monoclinic ScIn2AlGa2N6 (space group #8) | rev-vdW-DF2 | theoretical energy band gap 1.2 eV
monoclinic ordered In0.5Al0.5B2N3 (space group #8) | r2SCAN | theoretical energy band gap 3.4 eV
zinc-blende CdSe (space group #216), (110) surface, 12.9 Å slab | HSE06@PBE | theoretical energy band gap 1.9 eV [measured: bulk CdSe (sphalerite, F-43m): band gap 1.7 eV (300 K, direct)]
monoclinic ordered Sn0.5Ge0.5Se0.5S1.5 (space group #6) | PBE+D3(BJ) | theoretical energy band gap 0.5 eV
cinnabar (HgS), (10-10) surface, 4.8 Å slab | HSE06 (remark: doubtful: a label or description may not fit the structure that was computed) | theoretical energy band gap 2.2 eV [measured: bulk HgS (hexagonal, P3121): band gap 2.0 eV (300 K)]
InN, (10-10) surface, 9.3 Å slab | rSCAN | theoretical energy band gap 0.5 eV [measured: bulk InN (wurtzite, P63mc): band gap 0.7 eV (298 K, approximate)]
monoclinic ordered Sn0.25Si0.25Ge0.5 (space group #8) | PBE | theoretical energy band gap 0.0 eV
MgZnO2 (space group P3m1), (11-20) surface, 4.9 Å film | HSE06@PBE | theoretical energy band gap 4.0 eV [measured: Mg0.5Zn0.5O (alloy): band gap 4.5 eV (film, metastable solid solution)]
orthorhombic TiMo (space group #67), (010) surface, 4.5 Å slab | LDA | theoretical energy band gap 0.0 eV
rock-salt ScN (space group #225), (001) surface, 13.5 Å slab | r2SCAN | theoretical energy band gap 0.3 eV [measured: bulk ScN (Fm-3m): band gap 0.9 eV]
MnS2 (space group Pa-3) | PBE | theoretical energy band gap 0.0 eV
orthorhombic ordered GaSe0.5S0.5 (space group #31), (110) surface, 10.4 Å slab | LAK | theoretical energy band gap 1.9 eV
LiBi4Sb4InTe14 (space group P2/m) | HSE06 | theoretical energy band gap 0.0 eV
Bi2SeS2 (space group Pnma) | PBE | theoretical energy band gap 1.2 eV
monoclinic ordered Hf0.5Zr0.5Se2 (space group #12), 2D form, 1L | PBE0@PBE | theoretical energy band gap 1.8 eV
zhangpeishanite (BaFCl), (100) surface, 8.9 Å slab | HSE06@PBE | theoretical energy band gap 6.4 eV
rhombohedral Al2O3 (space group #148), (11-20) surface, 9.6 Å slab | PBE | theoretical energy band gap 3.7 eV [measured: bulk Al2O3 (phase not stated): band gap 8.8 eV (approximate)]
monoclinic InSe, 2D form, 3-layer | HSE06@PBE | theoretical energy band gap 2.0 eV [measured: InSe (rhombohedral gamma, R3m): band gap 1.34 eV (few layers, 12 nm, photoluminescence)]
triclinic SnGe2S5O (space group #1) | r2SCAN | theoretical energy band gap 2.0 eV
α-GeSe (space group #62) | GLLB-SC | theoretical energy band gap 1.3 eV [measured: band gap 1.08 eV (powder, optical reflectance)]
monoclinic ordered Hf0.5Ti0.5O2 (space group #11) | SCAN | theoretical energy band gap 3.6 eV [measured: Hf0.5Ti0.5O2 (orthorhombic, Pbcn): optical gap 3.42 eV (film, annealed, indirect allowed transition, XPS Hf:Ti 0.38:0.62, optical absorption)]
orthorhombic Ga3PAs2 (space group #44) | PBE+D3 | theoretical energy band gap 1.0 eV
Ga2AlPAs2 (space group I-4m2), (100) surface, 4.0 Å film | HSE06@PBE | theoretical energy band gap 2.4 eV
MgI2, 2D form | HSE06 | theoretical energy band gap 4.6 eV